DFT results

crystal & space group & method & cell volume per atom [A^3/atom] & observed \\
\hline
bismuth ferrite & R$\bar{3}$c & r²SCAN & 12 & BiFeO3 (R3c): volume = 12.48 Å³/atom (diffraction) \\
AuTaS$_{3}$ & Cmcm & MACE-MPA-0 (machine-learned potential) & 19 & - \\
tetragonal magnesium fluoride & - & HSE & 11 & volume = 10.73 Å³/atom (diffraction) \\
Fe$_{6}$BSi$_{2}$ & P$\bar{6}$2m & r²SCAN & 11 & - \\
W$_{2}$Fe$_{3}$Si & P6$_{3}$/mmc & MACE-MPA-0 (machine-learned potential) & 12 & - \\
Be2AlGaSi2N6 & P1 & HSE & 9 & - \\
TaRh & Pmma & SevenNet-0 (machine-learned potential) & 16 & - \\
Cd$_{4}$Hg$_{2}$Se$_{5}$Te & Cm & PET-MAD-S 1.6 (machine-learned potential) & 30 & - \\
hcp gold & P6$_{3}$/mmc & r²SCAN & 18 & volume = 17.77 Å³/atom (diffraction) \\
YBiV$_{2}$O$_{8}$ & I$\bar{4}$m2 & HSE & 14 & - \\
K2IrBr6 & C2/m & GGA-PBEsol & 29 & - \\
La2Zn2In & P4/mbm & GGA-PBEsol & 24 & - \\
Pd2Au2Cu & C2/m & r²SCAN & 15 & - \\
Ca$_{2}$Zn$_{3}$ & Immm & r²SCAN & 22 & - \\
Cu3AuInSb & R3m & r²SCAN & 17 & - \\
Ba$_{2}$Zn$_{4}$AlSn$_{3}$ & P$\bar{4}$m2 & GGA-PBEsol & 24 & - \\
BaLaMg$_{5}$Si$_{3}$ & Imm2 & GGA-PBEsol & 23 & - \\
SrCaNF & R3m & HSE & 17 & - \\
PtAu & P6$_{3}$/mmc & PET-OMAD-S (machine-learned potential) & 16 & - \\
Y$_{4}$HfZrAs$_{5}$P & Cm & r²SCAN & 23 & - \\
ordered Rb2Te0.5S0.5Se2 & Cm & SG4 & 33 & - \\
LaSeO$_{3}$F & P2$_{1}$/m & SevenNet-0 (machine-learned potential) & 20 & - \\
NiRu$_{8}$ & I4/mmm & GGA-PBEsol & 13 & - \\
Fr$_{2}$Li$_{2}$ZnHgSe$_{4}$ & C222 & GGA-PBEsol & 27 & - \\